Simulation summary

At the GGA-PBEsol level, AgTlSnCl3F3 (P1) shows a formation energy from the elements of -1.48 eV/atom.

According to rVV10, Ca2LiRh3 (R-3m, rhombohedral) has a total magnetic moment per atom of 0.12 μB/atom.

According to HSE06+D3(BJ), S6Sn2Te (P-31m, trigonal) has a calculated bandgap of 1.15 eV.

According to GGA-PBEsol, As3B7P2Sb2 (R3m, rhombohedral) has a formation energy from the elements of 0.06 eV/atom.

At the r²SCAN level, FeSn3Ti2 (Cmmm, orthorhombic) (remark: not the ground state; doubtful) shows a volume per atom of 21.4 A^3/atom.

According to r2SCAN+D3(BJ), CrIrTe (Cmcm, orthorhombic) ([010], [001] shear strain component = +2.4%) has a mean nearest-neighbour (NN) spacing of 2.481 Å, a distance from tellurium to the closest atom in its first coordination shell of 2.627 Å and a maximum distance from Te to its first-shell neighbors of 2.758 Å.

According to GGA-PBEsol, Cd3PbS4 (Cm, monoclinic) (+2% (100) biaxial strain) has a volume per atom of 25.8 A^3/atom.

According to PET-OMAD-S+D3(BJ) (machine-learned potential), AlN (Fm-3m, cubic) has a volume per atom of 8.1 A^3/atom. Experiment gives AlN (P63mc) a volume of 10.43 Å³/atom (diffraction).

According to LDA, AlSb (P42/mnm, tetragonal) (uniaxial [110] strain of -0.5%) has an energy difference ΔE with respect to the unstrained lattice of 0.113 meV per atom and a uniaxial stress σ (positive in tension) of -0.237 GPa.

At the rMS-RPBEl level, Cs2La2SSe3 (P3m1) (-0.75% biaxial strain in the (0001) plane) shows an energy difference ΔE with respect to the unstrained lattice of 0.992 meV per atom and a direction-averaged in-plane stress σ_ip (positive for tension) of -0.515 GPa.

At the LDA level, O2TeY2 (I4/mmm, tetragonal) shows a calculated bandgap of 1.01 eV.

At the MACE-MPA-0 (machine-learned potential) level, AsBiPSbTi4 (P2/m, monoclinic) (-1.5% (001) biaxial strain) (remark: without LO-TO splitting) shows a maximum zone-center phonon frequency (no LO-TO splitting) of 402 cm⁻¹.